{"compound": "L12 TiNi₃", "method": "EAM (force field)", "minimum optical phonon frequency ω_min at the Γ point (imaginary modes negative) [cm^-1]": 172.7}
{"compound": "Co2Al3", "space_group": "R-3m", "method": "PBE", "net magnetic moment μ [μB per atom]": 0.2}
{"compound": "mitrofanovite Pt₃Te₄", "system": "under biaxial strain of +0.8% in the (0001) plane", "method": "LAK", "electronic DOS in a window of about ±0.2 eV centered on the Fermi energy [states/eV per atom]": 0.306}
{"compound": "Ga₇P₄As₃", "space_group": "R3", "system": "under biaxial strain of +0.5% in the (0001) plane", "method": "GFN1-xTB (tight binding)", "average volume per atom [A^3/atom]": 23}
{"compound": "YAl₂N₃", "space_group": "Cmc2₁", "method": "LDA", "hole eff. mass (directional harmonic avg.) [m₀]": 1.248}
{"compound": "zinc blende GaSb", "space_group": "F4̄3m", "system": "under biaxial strain of +1.5% in the (001) plane", "method": "PBE0", "remark": "doubtful: the run may have ended in a false, metastable or unconverged electronic or spin state", "theoretical band gap Eg [eV]": 0.0, "observed": "unstrained GaSb (F-43m): band gap 0.67 eV"}
{"compound": "HfZrGeSiO₈", "space_group": "I4̄", "method": "PBE", "CBM effective mass [m₀]": 1.59}
{"compound": "Cu₂TaNbO₆", "space_group": "R3", "method": "PBE+U", "remark": "doubtful", "hole eff. mass (directional harmonic avg.) [m₀]": 2.996}
{"compound": "h-ScN", "space_group": "P63/mmc", "method": "PET-OMAD-S (machine-learned potential)", "arithmetic mean of the Voigt and Reuss shear moduli [GPa]": 77.08, "Hill-averaged Young's modulus [GPa]": 199.8, "ν (Hill average)": 0.296}
{"compound": "MgFeF4", "space_group": "Cmmm", "system": "-2.25% uniaxial strain along [001]", "method": "PET-OMat-S (machine-learned potential)", "remark": "without LO-TO splitting", "ω_max(Γ) [cm^-1]": 485}
{"compound": "Cs2HF", "space_group": "R-3m", "system": "+2.4% uniaxial strain along [0001], other dimensions held", "method": "LDA", "remark": "doubtful; without LO-TO splitting", "ω_max(Γ) [cm^-1]": 622}
{"compound": "RuMg", "space_group": "P4/mmm", "method": "PBEsol", "average volume per atom [A^3/atom]": 15}
{"compound": "cubic perovskite CaSnO3", "space_group": "Pm-3m", "method": "rSCAN", "theoretical minimum vertical band gap [eV]": 3.085}
{"compound": "MnGa₂PbO₆", "space_group": "R3̄", "system": "under 3 GPa", "method": "r²SCAN", "average volume per atom [A^3/atom]": 12}
{"compound": "Sb4As3I3", "space_group": "Cm", "system": "+3% uniaxial strain along [001]", "method": "PBE+D3(BJ)", "electronic DOS in a window of about ±0.2 eV centered on the Fermi energy [states/eV per atom]": 0.182, "energy relative to the unstrained structure [meV atom⁻¹]": 2.920, "applied uniaxial stress (σ > 0 for tension) [GPa]": 1.083}
{"compound": "Ta₂O₅", "space_group": "Pmm2", "system": "under biaxial strain of +3.6% in the (001) plane", "method": "PBE0@PBE", "theoretical band gap Eg [eV]": 4.3, "observed": "unstrained Ta2O5 (phase not stated): band gap 4.2 eV (300 K)"}